Cu₂B₂CS₂ (space group I4/m, No. 87), non-spin-polarized by PBE → volume 15.4 Å³ per atom
uranium technetium carbide U₂TcC₂ (space group I4/mmm, No. 139) by r2SCAN → volume 15.0 Å³ per atom
KSr₂NCl₂ (space group P3̄m1, No. 164) by r2SCAN → volume 24.9 Å³ per atom
Hf₄SiAsTe₃ (space group R3m, No. 160) by r2SCAN+rVV10 → volume 23.8 Å³ per atom
nickel aluminum silicide NiAlSi (space group I4/mmm, No. 139) by r2SCAN → volume 13.8 Å³ per atom
K₆Si₂O₇ (space group P2₁/c, No. 14) by r2SCAN+rVV10 → volume 16.2 Å³ per atom [expt.: volume 17.05 Å³/atom (diffraction)]
MgPoO₃ (space group P6₃, No. 173) by r2SCAN → volume 14.2 Å³ per atom
Li₁₂O₅(O₂) (space group Cmmm, No. 65) by r2SCAN → volume 8.4 Å³ per atom